DFT results

KMnO2 (I-4, tetragonal) (on the lattice of KCoO2) was studied in LDA (remark: doubtful), where its N(E) within ~0.2 eV of E_F equals 0.493 states/eV per atom.

Within r2SCAN, AlSc4N5 (R-3m, rhombohedral) (+1% biaxial strain in the (0001) plane) is found to have an a of 3.156 angstrom, a unit-cell parameter c of 37.99 angstrom, a density ρ of 4.207 g/cc, an average nearest-neighbour interatomic distance of 2.210 angstrom, a smallest first-neighbour distance of aluminum of 2.141 angstrom and a maximum first-shell Al–neighbour separation r_max of 2.141 angstrom.

Within GW (G0W0@PBEsol), alpha-molybdenum(IV) telluride is found to have a calculated minimum direct band gap of 1.230 eV. When it is measured, the smallest direct gap is 1.06 eV (spectroscopic ellipsometry).

ZrTa2TiSi4 (Pmmm, orthorhombic) (at 6 GPa) was studied in revPBE, where its N(E) within ~0.2 eV of E_F equals 0.463 states/eV per atom.

HfZr (P-6m2, hexagonal) (-4.5% biaxial strain in the (0001) plane) was studied in r2SCAN, where its min. optical phonon freq. at Γ (imag. as negative) equals 80.46 cm-1.

Within PBEsol, HfTiSi2 (Pmc21) (-2.4% uniaxial strain along [100]) is found to have a N(E) within ~0.2 eV of E_F of 0.303 states/eV per atom, an E(ε) − E(0) of 6.114 meV atom⁻¹ and a uniaxial stress (+ tensile, − compressive) of -4.863 GPa.

PbSnAs2 (I-42d) was studied in PBEsol, where its density ρ equals 6.988 g/cc, its average nearest-neighbour interatomic distance equals 2.702 angstrom, its a equals 7.241 angstrom, its unit-cell parameter c equals 8.624 angstrom and its mean distance between the lead site and the 4 closest atoms equals 2.949 angstrom.

Sn2Cd6Se5Te3 (Pm, monoclinic) was studied in rVV10, where its average volume per atom equals 27.0 A^3/atom.

Within PBEsol, CdZn3Se4 (P-43m, cubic) (on the lattice of CdZn3S4) is found to have a harmonic mean of the directional hole effective masses of 0.248 m0.

Within MEAM (force field), MnFe2Ni9 (P-3m1, trigonal) (+3% biaxial strain in the (0001) plane) is found to have an average volume per atom of 11.7 A^3/atom.

PdCu2O4 (I41/a) (on the lattice of NiCu2O4) was studied in PBEsol, where its N(E) within ~0.4 eV of E_F equals 0.408 states/eV per atom.

Sr2TiSnO6 (P4/mmm) (on the lattice of Ba2TiSnO6) was studied in MACE-MPA-0 (machine-learned potential), where its bulk modulus B equals 114 GPa.